DFT results

Formula & Symmetry & System & Method & Remark & Result & measured \\
\hline
W$_{2}$MoSi$_{6}$ & C2/m & (100) surface, 3.9 Å film & GGA-PBEsol & - & D(E) averaged from about 0.2 eV below to about 0.2 eV above E$_{F}$ 0.854 states/eV per atom & - \\
CoAu & P4/mmm & - & GGA-PBEsol & - & volume per atom 13.8 Å3/atom & - \\
CaAl$_{2}$Si$_{2}$ & P$\bar{3}$m1 & - & MACE-MPA-0 (machine-learned potential) & - & ΔE$_{f}$ -0.31 eV atom⁻¹ & - \\
CaMn$_{2}$Ge$_{2}$ & I4/mmm & - & GGA-PBEsol & - & volume per atom 16.8 Å3/atom & volume = 18.92 Å³/atom (diffraction) \\
molybdenum mononitride & P6$_{3}$/mmc & (10$\bar{1}$0) surface, 9.8 Å film & r2SCAN+D3(BJ)-ATM & - & surface formation energy 2.43 J/m2 & - \\
Na6MgO4 & P63mc & Cl substituting for O (6-fold site), 1 in 16 & GGA-PBE & doubtful & net spin magnetisation per cell 0.312 μ_B; largest on-site spin moment 0.003 μ_B & - \\
YScIn$_{2}$N$_{4}$ & Cm & - & GGA-PBE & - & electron effective mass m* 0.16 m0 & - \\
Zn2SiGeAs4 & I-4 & neutral Zn vacancy (site 1 of 2), 40-atom cell, from the pure elements & GGA-PBE & doubtful & formation energy 1.98 eV & - \\